crystal & symmetry & case & theory & remark & result & measured \\
\hline
ZrHf₂CN(11-20) & R3m & 8.1 Å film & SevenNet-0 (machine-learned potential) & - & γ_surf 2.1 J/m2 & - \\
TiZrPb₂O₆ & Pmm2 & - & SevenNet-0 (machine-learned potential) & - & E_form -2.4 eV/atom & - \\
rhombohedral AlLaO₃ & - & - & GGA-PBE & - & one-third of the trace of the high-frequency dielectric tensor 4.703; long-wavelength index of refraction (isotropic average) 2.169; Δn (n_e − n_o) -0.021 & electronic permittivity 4.51 (perovskite, single crystal, FTIR reflectivity with factorized TO-LO fit), refractive index 2 (single crystal, at 611 nm) \\
CuCoTi₂ & P2₁/m & - & r²SCAN & doubtful: it includes the strain energy of another functional's geometry & E_form -0.1 eV/atom & - \\
InGa3Sb4 & P-43m & - & GGA-PBE & - & energy of mixing ΔE_mix (reference states: InSb and GaSb, both in space group F-43m) 13.02 meV/atom & - \\
Ti₃ZrO₈ & C222 & Br dopant on an O site (site 2 of 3), 1 in 24 & GGA-PBE & doubtful & M_tot per cell 0.476 μB; maximum site-projected spin moment 0.104 μB & - \\
SeS2 & C2 & - & PBE+D3(BJ) & doubtful & V/N 24 Å³ per atom & - \\
Ni₂CoFe(110) & Pmmm & 6.0 Å film & GGA-PBEsol & - & density of states within about 0.2 eV of the Fermi energy 1.049 states/eV per atom; spin polarization near the Fermi level -64.95 %; maximum site-projected spin moment 2.813 μB & - \\
SnGeS2Se2 & Cm & - & HSE06@PBE & - & calculated electronic band gap 0.7 eV & - \\
InGaP2 & Pmn21 & neutral P vacancy (next to 1 Ga and 3 In), under -2.25% of biaxial strain in the (001) plane, 32-atom cell & DFT-LDA & - & calculated largest energy gap near the Fermi level 0.358 eV; calculated energy of the lowest unoccupied state relative to the highest occupied state 0.000 eV & InGaP2 (phase not stated): band gap 1.83 eV (p-type layer in tandem cell) \\
Ga₂In₂P₃As & Cm & - & r²SCAN & - & lattice parameter a 13.39 angstrom; b 4.035 angstrom; c-axis lattice parameter 7.050 angstrom; D_calc 4.750 g/cm^3; average nearest-neighbor distance ⟨d_NN⟩ 2.428 angstrom; β (conventional cell) 99.86 degrees & - \\
stishovite (SiO₂) & P4₂/mnm & (110)-oriented surface, 9.0 Å film & MACE-MPA-0+D3(BJ) (machine-learned potential) & - & γ_surf 1.6 J/m2 & SiO2 (amorphous): mean surface energy 0.26 J/m² (296 K, total surface energy, anhydrous, heat of solution) \\
Ca2Si3C & R32 & Cl substituting for C, 1 in 4 & r²SCAN+D3(BJ) & - & density of states within about 0.4 eV of the Fermi energy 0.311 states/eV per atom & - \\
PdPt₃Co₄ & Cmmm & - & DFT-LDA & - & density of states within about 0.4 eV of the Fermi energy 1.280 states/eV per atom; spin polarization near the Fermi level -53.93 %; maximum site-projected spin moment 1.748 μB & - \\
BN & P-6m2 & ultrathin sheet, 3 layers & PW91 & - & average electron effective mass 0.53 m_e & - \\
HfZrIn2 & P21/m & (010) surface, 4.1 Å film & DFT-LDA & doubtful: it includes the strain energy of another functional's geometry & γ_surf 1.6 J/m2 & - \\
Sn₂Si₄C₃Ge₃ & Pmm2 & - & GGA-PBE & - & density of states within about 0.4 eV of the Fermi energy 0.060 states/eV per atom & - \\
Ga4SeS3 & - & sheet & PBE+D4 & doubtful & electron affinity χ 3.9 eV & - \\
ferroelectric orthorhombic HfO₂(100) & - & 10.4 Å film & HSE06@PBE & - & calculated electronic band gap 5.9 eV & bulk HfO2 (monoclinic, P21/c): band gap 5.7 eV \\
AlScYN₃(11-20) & P3m1 & 8.0 Å film & HSE & - & calculated direct gap E_g,dir 1.959 eV & - \\
xenotime YPO4 & I41/amd & - & HSE06@PBE & - & calculated electronic band gap 8.1 eV & optical gap 8.55 eV (powder, 7 K, exciton peak in VUV luminescence excitation spectrum) \\
Al₃PtIr(11-20) & P3m1 & 6.3 Å film & WC & doubtful: it includes the strain energy of another functional's geometry & γ_surf 1.7 J/m2 & - \\
hexagonal WO₃ & P6/mmm & - & GGA-PBE & - & V/N 15 Å³ per atom & volume 14.99 Å³/atom (diffraction) \\
orthorhombic PtSi & Pnma & - & r²SCAN & - & E_form -0.7 eV/atom & formation enthalpy -120 kJ/mol (298.15 K) \\
AlAg(11-20) & R-3m & 5.8 Å film & PBE+D3(BJ) & - & density of states within about 0.2 eV of the Fermi energy 0.309 states/eV per atom & - \\
Li₂O(311) & Fm-3m & 12.6 Å film & GGA-PBE & - & γ_surf 1.4 J/m2 & - \\
beta-Si₃N₄(0001) & P6₃/m & 5.9 Å film & r²SCAN & - & electron affinity χ 3.7 eV & Si3N4 (amorphous): electron affinity 2.1 eV \\
GeBi₂Te₄ & R3m & ultrathin sheet, 2 layers & rev-vdW-DF2 & doubtful & WF 4.5 eV & - \\
TaZrB₂ & R-3m & - & PET-MAD-S 1.6 (machine-learned potential) & - & E_form -0.5 eV/atom & - \\
HgLi₂I₄ & P-42m & - & PBE+D3(BJ) & - & hole effective mass (harmonic mean over directions) 0.554 m_e; Hill-averaged shear modulus G_H 5.91 GPa; VRH Young's modulus 15.79 GPa; elastic tensor component C11 20.09 GPa; elastic tensor component C12 12.67 GPa; elastic tensor component C13 14.53 GPa & - \\
SnBiSbS4 & - & neutral Sb vacancy in a sheet, 28-atom cell & r²SCAN & - & thickness d from the bottommost to the topmost atom 10.14 angstrom; average outward movement of the atoms coordinating the defect site 0.244 angstrom; maximum atomic displacement in the host lattice 0.419 angstrom & - \\
AgHF₂(11-20) & R-3m & 7.4 Å film & HSE06@PBE & - & calculated electronic band gap 3.9 eV & - \\